Simulation summary

DFT-HSE06 predicts that zircon-type terbium orthophosphate (remark: 4f levels left out) has a calculated energy gap of 7.87 eV.
r²SCAN+D3 predicts that B1 lanthanum monotelluride has an atomic volume of 33.6 Å3/atom. As measured, it has a volume of 32.91 Å³/atom (diffraction).
r²SCANh predicts that MnPS3 (manganese phosphorus trisulfide) (C2/m, No. 12) has a calculated energy gap of 2.96 eV. In experiments on MnPS3 (C2/m), the band gap is 3.0 eV (monoclinic).
B3LYP gives α-ThSi2-type lanthanum disilicide an atomic volume of 22.8 Å3/atom.
r²SCANh gives Ta2Mn3O8 (I41/a, No. 88) a calculated minimum vertical gap between the valence and conduction bands of 3.40 eV.
B3LYP predicts that OsSe2 (osmium diselenide) (Pa-3, No. 205) has a calculated minimum vertical gap between the valence and conduction bands of 1.38 eV.
evGW0 gives In6S7 (P21/m) (on the r2SCAN structure) a calculated minimum vertical gap between the valence and conduction bands of 1.14 eV. Measurements on it find a band gap of 0.64 eV (single crystal, electrical conductivity and Hall coefficient against temperature).
DFT-PBEsol predicts that spinel MnCr2S4 (Fd-3m) has a lattice constant a of 9.859 Å. In the lab, it shows a = 10.129 Å (spinel).
DFT-PBE gives rhombohedral bismuth(III) telluride an aggregate shear modulus of 10.5 GPa, a polycrystalline elastic modulus E of 25.2 GPa, a Poisson coefficient ν in the isotropic approximation of 0.203, a C11 of 54.2 GPa, a C12 of 13.7 GPa and a C13 of 6.9 GPa. In the lab, it shows a shear modulus of 18 GPa (polycrystal, 300 K, resonant ultrasound), a Young's modulus of 32 GPa, a C11 of 68.47 GPa (single crystal, 300 K), a C12 of 21.77 GPa (single crystal, 300 K) and a C13 of 27.04 GPa (single crystal, 300 K).
B3LYP predicts that monoclinic CDP (P21/m, No. 11) has a calculated energy gap of 7.01 eV.
r²SCAN0 predicts that Cs2Hg3S4 (Ibam) has an atomic volume of 29.8 Å3/atom. When Cs2Hg3S4 (Ibam) is measured, the volume is 29.19 Å³/atom (293 K, diffraction).
rVV10 predicts that zinc-blende CdS (F-43m) has a longitudinal sound velocity of 4.06 km s⁻¹, a shear-wave speed of 1.82 km s⁻¹ and a Debye temperature of 203 K. Experimentally, CdS (P63mc) has a longitudinal speed of sound of 4.5 km/s (300 K), a transverse speed of sound of 1.76 km/s and a Debye temperature of 215 K (from elastic constants, low-temperature limit, T = 0).
rVV10 gives Ta2AlC MAX phase (P63/mmc) an E_form of -0.46 eV atom⁻¹.
r²SCAN0 predicts that Cu3N (Pm-3m) (on the r2SCAN structure) has a calculated minimum vertical gap between the valence and conduction bands of 2.43 eV. Experimentally, Cu3N (Pm-3m) has a smallest direct gap of 2.21 eV (film, deposited in pure N2 at 3.5 Pa, Tauc plot).
r²SCAN+D4 gives rock-salt SnTe (Fm-3m) (remark: negative for an imaginary frequency, so the structure is unstable in this method) a TO phonon wavenumber at the Brillouin zone centre of -37.6 cm-1. As measured, it has a zone-centre TO phonon of 3.2 meV (rock salt, 4 K).
r²SCAN+D3 predicts that C54 titanium disilicide (Fddd, No. 70) has a lattice constant a of 4.744 Å, a lattice parameter b of 8.162 Å and a length of lattice vector c of 8.479 Å. Experiment gives it a = 4.8, b = 8.27, c = 8.55 Å (quoted from Rosenkranz and Frommeyer, on the paper's own axes).
BLYP gives Ba6Ge25 (P4132, No. 213) an E_form of -0.27 eV atom⁻¹.
revPBE+D3 predicts that η-Ni3Ti (P63/mmc, No. 194) has an aggregate shear modulus of 118 GPa, a polycrystalline elastic modulus E of 300 GPa, a Poisson coefficient ν in the isotropic approximation of 0.272, a C11 of 391 GPa, a C12 of 148 GPa and a C13 of 118 GPa.
MS2 predicts that TiOCl (titanium(III) oxychloride) (Pmmn, No. 59) has an E_form of -2.52 eV atom⁻¹. When it is measured, the formation enthalpy is -180 kcal/mol (298 K).
PBE+D3 predicts that Ti4Sm2BaO12 (Pm, No. 6) has a lattice constant a of 12.190 Å, a lattice parameter b of 7.622 Å, a length of lattice vector c of 22.491 Å and an interaxial angle β of 90.36 degrees.
DFT-PBE predicts that CrOCl (chromium(III) oxychloride) (Pmmn, No. 59) (remark: from a calculation that gave no moduli) has a C11 of 124 GPa, a C12 of 20.7 GPa, a C13 of 0.9 GPa, a C33 of 2.5 GPa, a C44 of 0.4 GPa and a C66 of 39.0 GPa.
revTPSS gives BaMnO3 (barium manganite) (P63mc, No. 186) an atomic volume of 13.4 Å3/atom. When BaMnO3 (P63/mmc) is measured, the volume is 13.54 Å³/atom (diffraction).
B3LYP gives sphalerite-type cadmium selenide a calculated energy gap of 1.54 eV. Experimentally, it has a band gap of 1.7 eV (zincblende, 300 K).
LC-ωPBE predicts that antifluorite sodium telluride (using the r2SCAN-rVV10 relaxed structure) has a calculated energy gap of 7.33 eV.
r²SCANh gives K2ReH9 (potassium nonahydridorhenate(VII)) (P-62m, No. 189) a calculated minimum vertical gap between the valence and conduction bands of 6.46 eV.
PBE0 predicts that ZnTe (F-43m) has a calculated minimum vertical gap between the valence and conduction bands of 2.77 eV. In experiments on it, the band gap is 2.3 eV (300 K).
BLYP gives chalcopyrite CdSnAs2 (I-42d) an aggregate shear modulus of 21.6 GPa, a polycrystalline elastic modulus E of 54.6 GPa, a Poisson coefficient ν in the isotropic approximation of 0.265, a C11 of 58.1 GPa, a C12 of 28.9 GPa and a C13 of 29.3 GPa. When it is measured, the Young's modulus is 75 GPa.
DFT-PBEsol gives cubic yttria a lattice constant a of 10.547 Å. In experiments on it, a = 10.621 Å (cubic).
r²SCAN+D4 predicts that BeBr2 (beryllium bromide) (Ibam, No. 72) has an atomic volume of 27.0 Å3/atom. In experiments on BeBr2 (Ibam), the volume is 26.77 Å³/atom (diffraction).
r²SCAN+rVV10 predicts that Ru4PrP12 (Im-3, No. 204) has a lattice constant a of 8.062 Å. Experiment gives Ru4PrP12 (Im-3) a = 8.052 Å (filled skutterudite).
vdW-DF3-opt2 predicts that EuKGeS4 (P21, No. 4) (remark: the same as without the splitting, since it is a metal in vdW-DF3-opt2) has a highest zone-center phonon frequency with LO-TO splitting of 396 cm-1.
r²SCANh predicts that FeLa4Sb2Se10 (Pbcm, No. 57) has a spin moment per Fe atom of 3.37 Bohr magnetons.